Simulation summary

Al2HgPo4 (space group I-4) by PBEsol -> E_form -0.1 eV atom⁻¹
Al3Ga2InN6 (space group P3m1), biaxially strained by -2.25% in the (0001) plane by GW (G0W0@PBE) -> calculated VBM–CBM gap 2.1 eV
PtCoGa (space group C2/m) by LDA -> average DOS within approximately ±0.2 eV of the Fermi level 1.082 states/eV per atom, spin polarization ratio near the Fermi energy -63.03 %, maximum site-projected spin moment 1.244 μ_B
Ag2ZnSiS4 (space group Pc), +0.5% uniaxial strain along [001] by PBEsol -> effective mass of electrons 0.19 m0
Hf4Te5S (space group C2/m) by BEEF-vdW -> calculated VBM–CBM gap 0.0 eV
SnRu4Nb3 (space group R-3m) by vdW-DF3-opt2 -> calculated VBM–CBM gap 0.0 eV
AlMg2SbN4 (space group Pmn21), uniaxial strain ε = -0.75% along [001] by PBEsol -> effective mass of electrons 0.22 m0
Ga2Ni4TaSc (space group P-6m2) by PBEsol -> atomic volume 14 A^3/atom
Al5RhNi2 (space group Imm2) by HSE06 -> average DOS within approximately ±0.2 eV of the Fermi level 0.201 states/eV per atom
Cd5BeS3Te3 (space group Cm), -3.6% biaxial strain in the (001) plane, other dimensions held by r2SCAN -> ⟨dNN⟩ 2.436 angstrom, shortest center-to-vertex distance in the S coordination polyhedron 2.066 angstrom, maximum first-shell bond length around sulfur 2.528 angstrom
Mg2ZnCdO4 (space group P1), Cm order by SevenNet-0 (machine-learned potential) -> atomic volume 11 A^3/atom
Ga4V5 (space group I4/mmm), constrained to the V5Al4 lattice by r2SCAN -> average DOS within approximately ±0.2 eV of the Fermi level 0.484 states/eV per atom
beta-BFO (space group Pnma), at a pressure of 2 GPa by r2SCAN (remark: not the ground state) -> maximum site-projected spin moment 4.140 μ_B; vs observed: BiFeO3 (R3c): ordered moment = 3.9 μB (for Fe, give or take 0.2, including the spin that spreads onto neighbouring oxygen, at 5 K, by inelastic neutron scattering, on a single crystal)
Co6RhIr3 (space group P3m1) by MACE-MPA-0 (machine-learned potential) -> atomic volume 13 A^3/atom
CuPd3Mg4 (space group Cmmm) by LDA (remark: doubtful: it includes the strain energy of another functional's geometry) -> E − E(I4/mmm ordering) -0.434 meV atom⁻¹
rhombohedral BiBa2SbO6 by r2SCAN -> atomic volume 16 A^3/atom; vs observed: volume = 15.66 Å³/atom (diffraction)